First-principles data

According to HSE06, tetragonal YTiS (space group P4/nmm) has an elastic constant C13 of 40.57 GPa, an elastic constant C33 of 170.7 GPa, an elastic constant C44 of 54.76 GPa, a largest spin moment on one atom of 0.763 μB and a Poisson's ratio (Hill average) of 0.232.

At the PBEsol level, δ′-niobium nitride shows an elastic constant C13 of 182.1 GPa, an elastic constant C33 of 660.8 GPa, an elastic constant C44 of 213.1 GPa, a Poisson's ratio (Hill average) of 0.246, a longitudinal speed of sound in a polycrystal of 8.551 km/s and a transverse speed of sound in a polycrystal of 4.965 km/s. Experimentally, NbN (hexagonal epsilon-NbN, P63/mmc) has a Poisson's ratio of 0.272 (ceramic, 300 K, ultrasonic interferometry), a longitudinal speed of sound of 8.77 km/s (ceramic, 300 K, ultrasonic interferometry) and a transverse speed of sound of 4.91 km/s (ceramic, 300 K, ultrasonic interferometry).

According to PBEsol, trigonal BeCd2Se3 (space group P3m1) has an elastic constant C13 of 41.27 GPa, an elastic constant C33 of 117.0 GPa, an elastic constant C44 of 16.72 GPa, a Poisson's ratio (Hill average) of 0.350, a longitudinal speed of sound in a polycrystal of 3.877 km/s and a transverse speed of sound in a polycrystal of 1.863 km/s.

According to LDA, tetragonal BeCd2STe2 (space group I-4m2) has an elastic constant C13 of 49.24 GPa, an elastic constant C33 of 83.55 GPa, an elastic constant C44 of 30.34 GPa, a Poisson's ratio (Hill average) of 0.327, a longitudinal speed of sound in a polycrystal of 3.981 km/s and a transverse speed of sound in a polycrystal of 2.016 km/s.

At the HSE12 level, hexagonal VAuAl (space group P63/mmc) (remark: not the ground state) shows an elastic constant C13 of 53.06 GPa, an elastic constant C33 of 190.6 GPa, an elastic constant C44 of 43.85 GPa, a largest spin moment on one atom of 2.621 μB, a Poisson's ratio (Hill average) of 0.276 and a longitudinal speed of sound in a polycrystal of 4.710 km/s.

According to PBEsol, trigonal MgBeZn2Te4 (space group P3m1) has an elastic constant C13 of 27.09 GPa, an elastic constant C33 of 99.77 GPa, an elastic constant C44 of 15.58 GPa, a Poisson's ratio (Hill average) of 0.310, a longitudinal speed of sound in a polycrystal of 3.848 km/s and a transverse speed of sound in a polycrystal of 2.020 km/s.

According to PBEsol, hexagonal SrNiP (space group P-6m2) has an elastic constant C13 of 43.03 GPa, an elastic constant C33 of 127.9 GPa, an elastic constant C44 of 40.83 GPa, a Poisson's ratio (Hill average) of 0.281, a longitudinal speed of sound in a polycrystal of 5.366 km/s and a transverse speed of sound in a polycrystal of 2.964 km/s.

According to PBEsol, tetragonal Sr2PtH4 (space group I4/mmm) has an elastic constant C13 of 26.93 GPa, an elastic constant C33 of 89.51 GPa, an elastic constant C44 of 21.88 GPa, a Poisson's ratio (Hill average) of 0.263, a longitudinal speed of sound in a polycrystal of 3.640 km/s and a transverse speed of sound in a polycrystal of 2.065 km/s.

According to PBEsol, tetragonal WNb2Al (space group P4/mmm) has an elastic constant C13 of 150.9 GPa, an elastic constant C33 of 251.7 GPa, an elastic constant C44 of 92.18 GPa, a Drude plasma energy (mean over directions) of 4.027 eV, a Drude plasma energy (in the basal plane) of 4.275 eV and a Drude plasma energy (along c) of 3.477 eV.

According to HSE06, HfMnAu4 (space group P4/mmm) has an elastic constant C13 of 106.1 GPa, an elastic constant C33 of 239.5 GPa, an elastic constant C44 of 62.12 GPa, a largest spin moment on one atom of 4.514 μB and a Poisson's ratio (Hill average) of 0.354.

At the GFN1-xTB (tight binding) level, rhombohedral TiGe3C4 (space group R3m) shows an elastic constant C13 of 85.28 GPa, an elastic constant C33 of 279.1 GPa, an elastic constant C44 of 61.82 GPa, a Poisson's ratio (Hill average) of 0.282, a longitudinal speed of sound in a polycrystal of 7.045 km/s and a transverse speed of sound in a polycrystal of 3.884 km/s.

According to PBEsol, rhombohedral In3Al2P2As3 (space group R3m) has an elastic constant C13 of 37.13 GPa, an elastic constant C33 of 127.4 GPa, an elastic constant C44 of 28.17 GPa, a Poisson's ratio (Hill average) of 0.288, a Vickers hardness (empirical estimate) of 4.932 GPa and a longitudinal speed of sound in a polycrystal of 4.895 km/s.

At the PBEsol level, VIrGa (space group I4mm) shows an elastic constant C13 of 187.2 GPa, an elastic constant C33 of 236.6 GPa, an elastic constant C44 of 125.2 GPa, a Drude plasma energy (mean over directions) of 4.128 eV, a Drude plasma energy (in the basal plane) of 3.510 eV and a Drude plasma energy (along c) of 5.147 eV.

At the PBEsol level, tetragonal AgAlSnTe4 (space group I-4) shows an elastic constant C13 of 24.37 GPa, an elastic constant C33 of 43.06 GPa, an elastic constant C44 of 22.42 GPa, a Poisson's ratio (Hill average) of 0.276, a longitudinal speed of sound in a polycrystal of 2.930 km/s and a transverse speed of sound in a polycrystal of 1.631 km/s.

According to PBEsol, tetragonal MgTaCu2 (space group P4/mmm) has an elastic constant C13 of 105.5 GPa, an elastic constant C33 of 138.6 GPa, an elastic constant C44 of 93.73 GPa, a Poisson's ratio (Hill average) of 0.318, a longitudinal speed of sound in a polycrystal of 4.448 km/s and a transverse speed of sound in a polycrystal of 2.296 km/s.

At the PBEsol level, Ba2MgS2Br2 (space group I4/mmm) shows an elastic constant C13 of 21.33 GPa, an elastic constant C33 of 68.83 GPa, an elastic constant C44 of 10.91 GPa, a Poisson's ratio (Hill average) of 0.295, a longitudinal speed of sound in a polycrystal of 3.859 km/s and a transverse speed of sound in a polycrystal of 2.080 km/s.